DFT results

## In2Al5 [C2/m]
LDA results
length of lattice vector a: 8.963 Å
cell parameter along the b axis: 2.972 Å
length of lattice vector c: 9.998 Å
calculated density: 4.564 g/cc
average nearest-neighbor distance ⟨d$_{NN}$⟩: 2.784 Å
conventional unit cell angle β: 95.16 °

## BaSb$_{2}$O$_{6}$ [P-31m, #162], +2.4% (0001) biaxial strain
GGA-PBEsol results
atomic volume: 16.3 Å^3/atom
observed: unstrained BaSb2O6 (P-31m): volume = 15.59 Å³/atom (294 K, diffraction)

## Na$_{3}$PAs$_{2}$I$_{2}$ [Fmm2, #42]
HSE results
theoretical band gap: 1.72 eV

## w-BN [P63mc], +1.5% biaxial strain in the (0001) plane
GGA-PBE results
atomic volume: 6.1 Å^3/atom
observed: unstrained BN (F-43m): volume = 5.91 Å³/atom (diffraction)

## ordered HfS$_{1.2}$Se$_{0.8}$ [Cm, #8]
PBE+D3(BJ) results
atomic volume: 22.7 Å^3/atom

## Cu$_{2}$BiGaO$_{4}$ [P-3m1, #164]
MACE-MPA-0 (machine-learned potential) results
C44: 18.29 GPa
Voigt-Reuss-Hill Poisson ratio ν$_{VRH}$: 0.402
v$_{L}$ (polycrystal): 4.374 km/s
transverse elastic wave velocity in the polycrystal: 1.772 km/s
Debye temperature Θ$_{D}$ from the average sound velocity: 246.6 K

## tetragonal Sr$_{2}$MgWO$_{6}$, -2% (001) biaxial strain
r²SCAN results
remark: doubtful
orientationally averaged effective hole mass (harmonic average): 5.503 m_0

## NbOCl3 [P-421m]
GLLB-SC results
theoretical band gap: 4.81 eV

## 21R-SiC [R3m, #160], +0.8% (0001) biaxial strain
GFN1-xTB (tight binding) results
orientationally averaged effective hole mass (harmonic average): 0.921 m_0
observed: unstrained SiC (phase not stated): hole mass = 1 m_e

## Nb5ZrN6 [P-3m1]
GGA-PBE results
calculated density: 8.055 g/cc
average nearest-neighbor distance ⟨d$_{NN}$⟩: 2.215 Å
length of lattice vector a: 3.150 Å
length of lattice vector c: 15.35 Å
average nearest-neighbor distance at the 6-coordinate Nb site: 2.215 Å

## orthorhombic tridymite (SiO2) [C2221], -0.5% uniaxial strain along [100]
non-SCC DFTB (tight binding) results
strain energy E$_{s}$: 0.049 meV/atom
axial stress under uniaxial loading (tensile positive): -0.215 GPa

## Ti$_{2}$HfMoC$_{4}$ [C2/m, #12], uniaxial strain ∥ [010]: +2.4%
GGA-PBEsol results
D(E) averaged from about 0.2 eV below to about 0.2 eV above E$_{F}$: 0.320 states/eV per atom
strain energy E$_{s}$: 8.476 meV/atom
axial stress under uniaxial loading (tensile positive): 10.85 GPa

## Bi$_{4}$O$_{4}$Cl$_{3}$Br [Amm2, #38], +1.5% (001) biaxial strain
PBE+D3(BJ) results
atomic volume: 19.4 Å^3/atom

## CdZn$_{6}$Se$_{3}$Te$_{4}$ [R3m, #160]
PET-MAD-S 1.6 (machine-learned potential) results
C44: 20.51 GPa
Voigt-Reuss-Hill Poisson ratio ν$_{VRH}$: 0.293
v$_{L}$ (polycrystal): 3.841 km/s
transverse elastic wave velocity in the polycrystal: 2.078 km/s
Debye temperature Θ$_{D}$ from the average sound velocity: 230.7 K

## Mg$_{2}$AsI [P3m1, #156], -0.75% (10-10) biaxial strain
r²SCAN results
theoretical band gap: 2.17 eV

## HfS2, sheet
HSE results
theoretical band gap: 2.00 eV

## BiSbSeTe2, sheet
HSE03 results
theoretical band gap: 0.98 eV

## HfPtSe4 [P2/m], -2.4% biaxial strain in the (100) plane
PBE+D3(BJ) results
longest Se bond length in the first coordination shell: 2.650 Å
perpendicular strain ε$_{⊥}$ along the (100) normal: 2.154 %

## PtWSe$_{4}$ [P2/m, #10]
vdW-DF-cx results
formation energy from the elements: -0.16 eV/atom

## InSbSe$_{2}$Te, 2D form
PET-OMat-S+D3(BJ) (machine-learned potential) results
lowest zone-center optical phonon frequency (negative if imaginary): 28.72 cm^-1

## CoCuAl$_{2}$ [P4/mmm, #123]
GGA-PBEsol results
formation energy from the elements: -0.43 eV/atom

## ordered Sn$_{0.5}$Ge$_{0.5}$ [F-43m, #216]
LDA results
atomic volume: 27.6 Å^3/atom

## CdSn$_{5}$Se$_{6}$ [Cmm2, #35]
MACE-MPA-0 (machine-learned potential) results
remark: doubtful: it includes the strain energy of another functional's geometry
formation energy from the elements: -0.32 eV/atom

## BaTaSbO$_{6}$ [F-43m, #216]
MACE-MPA-0+D3(BJ) (machine-learned potential) results
formation energy from the elements: -2.54 eV/atom

## Ti$_{8}$Al$_{2}$C$_{3}$N$_{3}$ [P3m1, #156]
LDA results
remark: doubtful: it includes the strain energy of another functional's geometry
formation energy from the elements: -1.31 eV/atom

## SnO, 2D form
HSE results
ionization energy: 5.99 eV

## Y$_{2}$TaNbO$_{8}$ [P2, #3]
r²SCAN results
remark: doubtful
m$_{e}$*: 3.79 m_0

## wurtzite BeSe
GGA-PBE results
theoretical band gap: 3.24 eV
observed: BeSe (F-43m): band gap = 4.2 eV

## YGaAlN$_{3}$ [P2$_{1}$, #4], uniaxial strain ∥ [010]: +0.8%
GGA-PBE results
orientationally averaged effective hole mass (harmonic average): 1.332 m_0
strain energy E$_{s}$: 0.444 meV/atom
axial stress under uniaxial loading (tensile positive): 1.425 GPa

## KRbAu2 [Fm-3m], -0.8% biaxial strain in the (001) plane
MACE-MPA-0 (machine-learned potential) results
strain energy E$_{s}$: 0.326 meV/atom
average in-plane stress (tensile positive): -0.191 GPa

## FeNi$_{2}$TeO$_{6}$ [R3, #146], +2% (0001) biaxial strain
PBE+U results
remark: not the ground state; doubtful
D(E) averaged from about 0.2 eV below to about 0.2 eV above E$_{F}$: 0.117 states/eV per atom
spin polarisation near the Fermi level: -56.69 %
maximum local spin moment: 4.108 μB

## calcite-type ScBO3 [R-3c], at 3 GPa
LDA results
theoretical band gap: 3.99 eV